Computed values

At the MACE-MPA-0 (machine-learned potential) level, BaAg2 [Imma] (on the lattice of BaZn2) shows a bulk elastic modulus of 46 GPa.
According to r²SCAN+SOC, WCo4Al5 [P4/mmm, No. 123] has a magnetic moment of 0.1 μB/atom.
According to rev-vdW-DF2, Sn4Se3SC4N4F4 [Pm, No. 6] (under biaxial strain of -1.5% in the (001) plane) has a calculated E_g^dir of 2.781 eV.
At the PBEsol level, Ni3Ag2CuSn2 [Pm, No. 6] shows an average DOS within approximately ±0.2 eV of the Fermi level of 0.527 states/eV per atom.
At the mBEEF level, Sc4CoPd2Zn [R-3m, No. 166] shows an average DOS within approximately ±0.2 eV of the Fermi level of 0.575 states/eV per atom.
At the LDA level, Fe4ZnGa [C2/m] (spins up-up-down) shows a magnetic moment of 0.5 μB/atom.
At the HSE06 level, ordered Mg0.25Hg0.75Se0.5Te0.5 [Cmm2, No. 35] (at the lattice parameters of MgCd3Se2Te2) shows a calculated band-gap energy of 0.7 eV.
At the mBEEF level, TiFeNiZn [F-43m] (on the lattice of TiFeNiAl) shows an average DOS within approximately ±0.2 eV of the Fermi level of 0.320 states/eV per atom, an average Fermi velocity of 2.756 10⁵ m/s and a highest spin moment of any atom of 0.768 Bohr magnetons.
According to PBEsol, Sc2AlCo3 [R-3m, No. 166] (at the lattice parameters of Sc2FeCo3) has an average DOS within approximately ±0.2 eV of the Fermi level of 1.272 states/eV per atom, a polycrystalline shear modulus in the Voigt-Reuss-Hill approximation of 64.09 GPa, a VRH Young's modulus of 171.9 GPa, an elastic constant C11 of 300.3 GPa, an elastic constant C12 of 126.2 GPa and an elastic constant C13 of 129.7 GPa.
At the r²SCAN+D3(BJ) level, C14H12O8S4 [P-1] shows a volume of 11 Å³ per atom. In the lab, it shows a volume of 11.43 Å³/atom (100 K, diffraction).
At the LDA (VWN) level, La3Au2 [I4/mmm, No. 139] shows an average DOS within approximately ±0.2 eV of the Fermi level of 1.056 states/eV per atom.
According to HSE06, RuPt2Ni2Ga5 [P4mm] has an average DOS within approximately ±0.2 eV of the Fermi level of 0.250 states/eV per atom.